We ran r²SCAN+rVV10 on ZnCuS2 (P4/nmm) (at 2 GPa) and found that its crystal density is 4.376 g/cm³, its mean distance to the closest neighbouring atom is 2.334 Å and its mean Cu-site bond distance (CN = 5) is 2.491 Å.
When InGaAs2 (P3m1) is calculated with PBEsol+D3, the E_f is -0.23 eV atom⁻¹.
When eta-AuSn4 (Ccce) (+0.75% biaxial strain in the (010) plane) is calculated with PET-MAD-S 1.6 (machine-learned potential), the strain energy is 0.656 meV atom⁻¹ and the mean in-plane normal stress in the tension-positive convention is 0.549 GPa.
When Ge3SiO8 (C2) (+2% biaxial strain in the (001) plane) is calculated with DFT-r2SCAN, the hole conductivity effective mass (directional harmonic mean) is 2.819 mₑ, the strain energy is 1.028 meV atom⁻¹ and the mean in-plane normal stress in the tension-positive convention is 0.932 GPa.
We ran DFT-r2SCAN on TaVCo6 (P-6m2) (at 12 GPa) and found that its near-Fermi-level density of states (DOS, window half-width ≈ 0.2 eV) is 0.758 states/eV per atom.
We ran mBJ on GaAl4As5 (Cm) (-1% uniaxial strain along [001]) and found that its hole conductivity effective mass (directional harmonic mean) is 0.309 mₑ.
We ran r²SCAN+rVV10 on PAsO4 (Pnma) (-0.8% biaxial strain in the (001) plane) and found that its hole conductivity effective mass (directional harmonic mean) is 3.202 mₑ, its strain energy is 0.600 meV atom⁻¹ and its mean in-plane normal stress in the tension-positive convention is -0.974 GPa.
When BiCo6InN2 (P4/mmm) is calculated with PET-OMat-S (machine-learned potential), the K_0 is 165 GPa.
We ran revPBE on a 2D sheet of BiCl3 (-0.8% uniaxial strain in its plane, at right angles to a shortest lattice vector) and found that its conduction band minimum below the vacuum level is 4.27 eV.
As measured, unstrained LiCl (Fm-3m) has a refractive index of 1.662 (at 589.3 nm, immersion method). As measured, unstrained LiCl (NaCl type, Fm-3m) has an electronic permittivity of 2.7 (infrared reflectivity oscillator fit). We ran DFT-PBEsol on LiCl (Fm-3m) (on the lattice of LiBr) and found that its ε_∞ (isotropic average) is 2.819, its orientationally averaged refractive index in the long-wavelength limit is 1.679 and its extraordinary minus ordinary refractive index is 0.000.
We ran DFT-PBEsol on norsethite BaMgC2O6 (R-3c) (at 4 GPa) and found that its electron band mass is 1.07 mₑ.
We ran PET-MAD-S 1.6+D3(BJ) (machine-learned potential) on W4S3Se5 (P3m1) (+2% biaxial strain in the (0001) plane, other dimensions held) and found that its strain energy is 12.47 meV atom⁻¹ and its mean in-plane normal stress in the tension-positive convention is 4.930 GPa.
Measurements on NiSn (P63/mmc) find a volume of 18.18 Å³/atom (diffraction). When NiSn (Pm-3m) is calculated with SevenNet-l3i5 (machine-learned potential), the mean atomic volume is 16.5 Å^3/atom.
We ran DFT (LDA) on InSb (R-3m) (at 2 GPa) and found that its near-Fermi-level density of states (DOS, window half-width ≈ 0.2 eV) is 0.571 states/eV per atom and its Fermi velocity averaged over the Fermi surface is 11.73 10⁵ m/s.
When Ge3Si (P3m1) is calculated with DFT-HSE06, the calculated direct band gap is 0.666 eV.
In experiments on unstrained BPS4 (I222), the volume is 22.15 Å³/atom (diffraction). We ran rev-vdW-DF2 on BPS4 (I222) (+1.2% biaxial strain in the (001) plane) and found that its mean atomic volume is 21.6 Å^3/atom.
We ran DFT-PBEsol on SnGeSi2O8 (Cmmm) (at 20 GPa) and found that its hole conductivity effective mass (directional harmonic mean) is 1.242 mₑ.
We ran DFT-PBEsol on Ti8CN3 (C222) (+1.2% biaxial strain in the (001) plane) and found that its near-Fermi-level density of states (DOS, window half-width ≈ 0.4 eV) is 0.508 states/eV per atom, its strain energy is 3.149 meV atom⁻¹ and its mean in-plane normal stress in the tension-positive convention is 3.512 GPa.
In the lab, Fe (Im-3m) shows a volume of 11.73 Å³/atom (diffraction). We ran DFT (LDA) on Fe (Fm-3m) and found that its mean atomic volume is 9.6 Å^3/atom.
In experiments on VN (Fm-3m), the density is 6.13 g/cm³ (298 K) and a = 4.137 Å (fcc). We ran DFT-PBE on rock-salt VN (Fm-3m) and found that its crystal density is 6.176 g/cm³, its mean distance to the closest neighbouring atom is 2.059 Å, its cell length a is 4.118 Å and its mean V-site bond distance (CN = 6) is 2.059 Å.
We ran WC on Ru3Ir2NiCu2 (C222) and found that its near-Fermi-level density of states (DOS, window half-width ≈ 0.2 eV) is 1.199 states/eV per atom.
When InGaPSb (Cm) is calculated with DFT-PBEsol, the E_f is -0.15 eV atom⁻¹.
When calcite LuBO3 (R-3c) (+2% biaxial strain in the (0001) plane, other dimensions held) is calculated with DFT-r2SCAN, the electron band mass is 0.45 mₑ.
We ran PET-OMat-S+D3(BJ) (machine-learned potential) on MoSeTe (P3m1) (+1.5% biaxial strain in the (0001) plane) and found that its strain energy is 5.281 meV atom⁻¹ and its mean in-plane normal stress in the tension-positive convention is 2.518 GPa.